Simulation summary

Calculations on DyI₆KLi₂ (space group R3, #146) with r²SCAN+rVV10 (remark: 4f levels left out) yield a calculated lowest direct bandgap of 3.81 eV.
Calculations on LiRuF4 (space group Cmmm) with hybrid DFT (HSE06) yield a calculated lowest direct bandgap of 2.81 eV.
With r²SCAN+D4, we obtain for Cl₆OP₂ (space group P1̄, #2) a calculated lowest direct bandgap of 4.02 eV.
Calculations on Ge₃Ru₂ (space group P4̄c2, #116) with hybrid DFT (HSE06) yield a calculated lowest direct bandgap of 0.78 eV. As measured, it has a band gap of 0.34 eV (tetragonal (high-temperature), high-temperature phase, from resistivity, resistivity vs temperature).
Calculations on O₇STi₂ (space group Cccm, #66) with hybrid DFT (HSE06) yield a calculated lowest direct bandgap of 5.12 eV and a ρ of 2.23 g/cm³.
Calculations on CuF₄K (space group Cmc2₁, #36) with HSE06+D3 yield a calculated lowest direct bandgap of 3.57 eV and a ρ of 3.58 g/cm³.
Calculations on Ba₃Lu₂O₉W (space group P3̄m1, #164) with r²SCANh yield a calculated lowest direct bandgap of 3.59 eV, a calculated SOC-corrected band gap of 3.43 eV, a ρ of 8.08 g/cm³ and an E_compound − E_competing phases of -27 meV atom⁻¹.
With hybrid DFT (HSE06), we obtain for O₆Pr₂ (space group R3̄c, #167) (remark: 4f levels left out) a calculated lowest direct bandgap of 5.72 eV.
With DFT (PBE), we obtain for RbCuMn3S4 (space group Ima2) a calculated lowest direct bandgap of 1.02 eV.
With DFT (r2SCAN), we obtain for FeLi₅N₃ (space group C2/m, #12) a calculated lowest direct bandgap of 0.40 eV.
Calculations on Ba₂H₆Pt (space group I4/mmm, #139) with hybrid DFT (HSE06) yield a calculated lowest direct bandgap of 2.04 eV, a ρ of 5.90 g/cm³ and an E_compound − E_competing phases of 78 meV atom⁻¹.
With hybrid DFT (HSE06), we obtain for rubidium auride (space group Pm3̄m, #221) a calculated lowest direct bandgap of 1.62 eV and a calculated SOC-corrected band gap of 0.13 eV.
Calculations on Cs₆I₃P (space group R3̄c, #167) with hybrid DFT (HSE06) yield a calculated lowest direct bandgap of 0.83 eV.
Calculations on K₅Na₇O₆ (space group P1, #1) (spin-restricted) with DFT (r2SCAN) yield a calculated lowest direct bandgap of 2.22 eV.
With hybrid DFT (HSE06), we obtain for AgBr₆Cs₂Sc (space group Fm3̄m, #225) a calculated lowest direct bandgap of 4.30 eV.
With hybrid DFT (HSE06), we obtain for CaO₆Y₂Zr (space group Ibca, #73) a calculated lowest direct bandgap of 5.32 eV.
With hybrid DFT (HSE06), we obtain for PoSe₄Tl₂ (space group Pmc2₁, #26) a calculated lowest direct bandgap of 1.15 eV and a calculated SOC-corrected band gap of 0.96 eV.
Calculations on SbSI (space group Pnma) with hybrid DFT (HSE06) yield a calculated lowest direct bandgap of 2.17 eV. Experiment gives SbSI (Pnma) a smallest direct gap of 1.88 eV (paraelectric, along c, 298 K, E parallel to c, absorption edge).
With r²SCAN+U, we obtain for molybdic anhydride-II a calculated lowest direct bandgap of 3.30 eV. When MoO3 (orthorhombic alpha-MoO3, Pnma) is measured, the smallest direct gap is 3.2 eV (nanostructure, diffuse reflectance spectroscopy).
With hybrid DFT (HSE06), we obtain for F₅KSn (space group P4/mmm, #123) a calculated lowest direct bandgap of 6.75 eV.
Calculations on F₁₄Mg₃Zr₂ (space group C2/m, #12) with hybrid DFT (HSE06) yield a calculated lowest direct bandgap of 7.30 eV.
Calculations on CsF₅H₄ (space group I4₁/a, #88) with hybrid DFT (HSE06) yield a calculated lowest direct bandgap of 9.66 eV.
Calculations on zinc telluride (space group Pm3̄n, #223) with hybrid DFT (HSE06) yield a calculated lowest direct bandgap of 2.08 eV. Measurements on ZnTe (cubic, F-43m) find a band gap of 2.26 eV (300 K).
With hybrid DFT (HSE06), we obtain for BaIn₂Se₄ (space group Cccm, #66) a calculated lowest direct bandgap of 2.80 eV. In experiments on BaIn2Se4 (Fddd), the band gap is 2.62 eV (single crystal, 11 K, optical energy gap).
Calculations on GaH₂Rb (space group Pnma, #62) with DFT (PBE) yield a calculated lowest direct bandgap of 1.40 eV.
With hybrid DFT (HSE06), we obtain for AsITh (space group R3̄m, #166) a calculated lowest direct bandgap of 1.83 eV.
With hybrid DFT (HSE06), we obtain for potassium trichlorogermanate (space group P2₁2₁2₁, #19) a calculated lowest direct bandgap of 4.85 eV.
With hybrid DFT (HSE06), we obtain for AuO₂Sc (space group R3̄m, #166) a calculated lowest direct bandgap of 2.95 eV.
Calculations on ORa₂Se (space group P4/nmm, #129) with hybrid DFT (HSE06) yield a calculated lowest direct bandgap of 2.92 eV.
Calculations on CHf₂O₂ (space group R3̄m, #166) with hybrid DFT (HSE06) yield a calculated lowest direct bandgap of 3.02 eV.
Calculations on potassium azide (space group P3₁21, #152) with hybrid DFT (HSE06) yield a calculated lowest direct bandgap of 6.11 eV, a ρ of 1.91 g/cm³ and an E_compound − E_competing phases of 21 meV atom⁻¹. Experiment gives KN3 (I4/mcm) a density of 2.04 g/cm³ (293 K).
With hybrid DFT (HSE06), we obtain for Ba₂MnO₆Te (space group Fm3̄m, #225) a calculated lowest direct bandgap of 2.56 eV and a ρ of 6.62 g/cm³.